Simulation summary

Calculations on B4AlSb3As2 in Imm2 (+2.25% uniaxial strain along [001]) with AM05 yield a calculated bandgap of 0.00 eV.
Calculations on tetragonal BSi2P in I-42d, #122 with HSE06 hybrid DFT yield a calculated bandgap of 0.97 eV.
Calculations on tetragonal CuTa2Sb3 in P-4m2, #115 with WC yield a calculated bandgap of 0.00 eV.
Calculations on inverse spinel Cd2SnO4 in Imma with GGA-PBEsol yield a calculated bandgap of 0.26 eV.
Calculations on orthorhombic Zn2HgSe3 in I2_12_12_1, #24 with HSE06 hybrid DFT yield a calculated bandgap of 0.42 eV.
Calculations on rhombohedral Ba2Rh2Zn in R-3m, #166 ((0001) in-plane biaxial strain of -0.8%) with r2SCAN+SOC yield a calculated bandgap of 0.00 eV.
With HSEsol+SOC, we obtain for hexagonal ordered Ba0.5Ca0.5As in P-6m2, #187 (+1% [1-100] uniaxial strain) a calculated bandgap of 0.42 eV.
Calculations on rhombohedral copper aluminum ditelluride (CuAlTe2) in R3m, #160 with r2SCAN+D3(BJ) yield a calculated bandgap of 0.00 eV. Experimentally, CuAlTe2 (I-42d) has a band gap of 2.06 eV.
Calculations on trigonal TaTiN in P-3m1, #164 with HSE06 hybrid DFT yield a calculated bandgap of 0.00 eV.
Calculations on tetragonal NiAu in P4/nmm, #129 (pressurized to 6 GPa) with GGA-PBEsol yield a calculated bandgap of 0.00 eV.
Calculations on tetragonal BeAg2SnTe4 in I-42m, #121 with HSE06 hybrid DFT (remark: doubtful) yield a calculated bandgap of 0.36 eV.
With evGW0@r2SCAN, we obtain for monoclinic Mo3TeS2Se3 in Cm, #8 a calculated bandgap of 1.26 eV.